DD-r2SCANH gives ordered SrSe$_{0.8}$Te$_{0.2}$ (Immm) (in the Ba$_{5}$Se$_{4}$Te lattice) a theoretical minimum direct band gap of 3.732 eV.
PET-OMat-S (machine-learned potential) predicts that AgMnO2 (C2/m) (+2% biaxial strain in the (100) plane, other dimensions held) (remark: not the ground state) has an energy difference ΔE with respect to the unstrained lattice of 10.28 meV atom⁻¹ and a direction-averaged in-plane stress σ$_{ip}$ (positive for tension) of 5.999 GPa.
SevenNet-0 (machine-learned potential) gives CsMgAgO$_{2}$ (Cmme) a mean atomic volume of 20.3 A^3/atom.
EAM (force field) predicts that Ta$_{3}$Mo$_{5}$ (Cmmm) has an incompressibility of 236 GPa.
MACE-MPA-0+D3(BJ) (machine-learned potential) predicts that HfS (I41md) (-3% biaxial strain in the (001) plane) has an energy difference ΔE with respect to the unstrained lattice of 33.63 meV atom⁻¹ and a direction-averaged in-plane stress σ$_{ip}$ (positive for tension) of -10.77 GPa.
PBEsol gives MgCu2SiSe4 (Pmn21) (-1.2% uniaxial strain along [010]) (remark: without LO-TO splitting) a maximum zone-center phonon frequency (no LO-TO splitting) of 414 cm^-1.
rMS-RPBEl predicts that Zr3HfTi2Ge2Si (Amm2) has a mean atomic volume of 18.6 A^3/atom.
PBEsol gives InGa$_{3}$BSb$_{5}$ (R3m) (remark: without LO-TO splitting) a maximum zone-center phonon frequency (no LO-TO splitting) of 525 cm^-1.
r2SCAN predicts that hexagonal InGaO3 (P63/mmc) (+0.8% biaxial strain in the (11-20) plane) has a lowest zone-center optical phonon frequency (negative if imaginary) of 85.02 cm^-1, a lattice thermal conductivity at 300 K, averaged over x, y and z of 22.17 W/m-K, a κ$_{L}$ (⊥ c, 300 K) of 23.60 W/m-K, a lattice thermal conductivity κ$_{L}$ along c at 300 K of 19.31 W/m-K and a mean phonon thermal conductivity κ$_{ph}$ at 300 K, excluding phonon-isotope scattering of 22.27 W/m-K.
PBEsol gives LiCd$_{2}$InSe$_{4}$ (I-42m) a mean atomic volume of 27.0 A^3/atom.
PBEsol gives SrPt2ZnIn (I-4m2) a single-crystal elastic constant C33 of 158.8 GPa, a single-crystal elastic constant C44 of 26.92 GPa, a direction-averaged Drude plasma frequency of 5.559 eV, an intraband plasma energy for polarisation parallel to the basal plane of 5.473 eV, a c-axis Drude plasma frequency of 5.727 eV and a direction-averaged resistivity scaling figure of merit (ρ$_{0λ}$) of 13.10 10⁻¹⁶ Ω m².
rSCAN predicts that Mg$_{2}$TiAl (P4/mmm) has an enthalpy of formation of -0.09 eV/atom.
PET-MAD-S 1.6 (machine-learned potential) gives Ra$_{3}$Sr$_{3}$Te$_{2}$O$_{4}$ (P-1) an incompressibility of 29 GPa.
LDA gives Zr$_{2}$Pd$_{2}$LiAg (Amm2) (remark: doubtful: it includes the strain energy of another functional's geometry) an E$_{mix}$ (ref. ZrPdAg and ZrPdLi, both I4mm) of -19.91 meV atom⁻¹.
r2SCAN predicts that cubic Sr$_{2}$Si (Fm-3m) (+0.8% (001) biaxial strain) has a theoretical minimum direct band gap of 0.519 eV.
r2SCAN gives In$_{2}$S$_{3}$ (C2/m) (+1% (001) biaxial strain) a d$_{max}$ from S to its first coordination shell of 2.817 Å and a relative change in the (001) interplanar spacing of -0.524 %.
PBEsol gives NbTiSi2 (Pmn21) a room-temperature resistivity of 28.1 μΩ cm.
rev-vdW-DF2 gives Hf2NbSe6 (R-3) an enthalpy of formation of -1.19 eV/atom.
PBEsol predicts that Li$_{3}$AlP$_{2}$ (Ibam) has a lowest zone-center optical phonon frequency (negative if imaginary) of 70.35 cm^-1.
PET-MAD-S 1.6 (machine-learned potential) gives NaRbKAs (F-43m) a mean atomic volume of 33.4 A^3/atom.
PET-OMAD-S (machine-learned potential) gives LaAuPb (P6$_{3}$mc) an enthalpy of formation of -0.74 eV/atom.
HSE06 predicts that Ag$_{3}$PS$_{4}$ (Pmn2$_{1}$) (+0.5% (001) biaxial strain) (remark: without LO-TO splitting) has a maximum zone-center phonon frequency (no LO-TO splitting) of 548 cm^-1.
r2SCAN predicts that monoclinic Ag$_{2}$CO$_{3}$ (+2.25% shear deformation between [001] and [010]) has a lowest zone-center optical phonon frequency (negative if imaginary) of 16.21 cm^-1.
HSE06 predicts that Mg$_{2}$Y$_{2}$ZnAu$_{3}$ (I4mm) has a lowest zone-center optical phonon frequency (negative if imaginary) of 44.72 cm^-1.
vdW-DF-C09 predicts that SbGa$_{3}$Se$_{4}$S$_{2}$ (Cm) has a reciprocal of the direction-averaged inverse hole effective mass of 0.960 m_0.
LDA gives ScAgSn$_{2}$ (P4/mmm) a DOS near E$_{F}$ (about ±0.2 eV) of 0.509 states/eV per atom.
HSE06 predicts that L12 MnNi3 (Pm-3m) (+0.8% biaxial strain in the (001) plane) has a mean atomic volume of 11.6 A^3/atom. As measured, unstrained MnNi3 (Pm-3m) has a volume of 11.60 Å³/atom (diffraction).
r2SCAN+rVV10 predicts that ZrWGeS$_{6}$ (P3m1) has an enthalpy of formation of -0.91 eV/atom.
SevenNet-l3i5 (machine-learned potential) predicts that NaRuF6 (R-3) (remark: doubtful: it relaxed to a cell whose proportions differ from the given one's by over 8%) has a lowest zone-center optical phonon frequency (negative if imaginary) of 41.10 cm^-1.
PBEsol+SOC gives ZnV2Ga4 (I4/mmm) (on the lattice of MgV2Ga4) a DOS near E$_{F}$ (about ±0.2 eV) of 0.488 states/eV per atom.
HSE06 gives KNa$_{2}$Au$_{3}$P$_{2}$ (R-3m) a theoretical E$_{gap}$ of 0.90 eV.
r2SCAN gives MgBi4O8 (P-1) (+2% biaxial strain in the (001) plane, other dimensions held) (remark: without LO-TO splitting) a maximum zone-center phonon frequency (no LO-TO splitting) of 543 cm^-1.